First-principles data

crystal, symmetry, case, theory, remark, result, measured
3R-cuprous chromite, -, -, CHGNet 0.3.0 (machine-learned potential), not the ground state, volume 11.5 Å³ per atom, volume = 10.91 Å³/atom (diffraction)
titanium tungsten aluminum carbide Ti₃W₃Al₂C₄, P-3m1, -, DFT (PBE), -, lattice constant a 3.027 Å; lattice constant c 18.74 Å; density 8.903 g/cm³; mean distance to the nearest neighbour 2.231 Å; shortest distance from Al to its first shell of neighbours 2.796 Å; longest distance from Al to its first shell of neighbours 3.027 Å, -
Ni₇Pt intermetallic, Fm-3m, -, WC, -, net moment 0.61 μB per atom, -
CN₄Ti₄V, Immm, -1.5% biaxial (001) strain at constant perpendicular cell length, DFT (PBEsol), -, computed band gap 0.00 eV, -
scandium manganese carbide ScMnC₂, R-3m, -, SevenNet-0 (machine-learned potential), doubtful: it relaxed to a cell whose proportions differ from the given one's by over 8%, energy of formation -0.25 eV per atom, -
Ge₂SeTe, -, "2D sheet, uniaxial strain of +2% in the sheet plane, transverse to the shortest primitive vector, no Poisson relaxation", r2SCAN+rVV10, doubtful: two programs disagree under rev-vdW-DF2, longest distance from Te to its first shell of neighbours 3.505 Å, -
BiSbSe₃, -, "2D sheet, +2% in-plane biaxial strain", DFT (PBEsol), -, "energy relative to the unstrained cell 5.743 meV/atom; mean in-plane stress, positive in tension 1.666 N/m", -
Be₂NiAgAl₂ intermetallic, Pm, at 12 GPa, PET-MAD-S 1.6 (machine-learned potential), -, volume 11.9 Å³ per atom, -
HgCdSeTe, Pmm2, -, PBE+D3(BJ), -, volume 32.1 Å³ per atom, -
Co₃Au intermetallic, Pm-3m, +1.5% [111] uniaxial strain, optB88-vdW, -, density of states within about 0.2 eV of the Fermi level 1.047 states/eV per atom; mean Fermi velocity 3.420 10⁵ m/s; spin polarisation near the Fermi level -73.74 %; largest spin moment on one atom 1.642 μB, -
In2SeS, P-6m2, -, PBE+D3(BJ), -, volume 27.7 Å³ per atom, -
Sr2TiCrO6, P4/mmm, -, MACE-MPA-0 (machine-learned potential), -, bulk modulus 158 GPa, -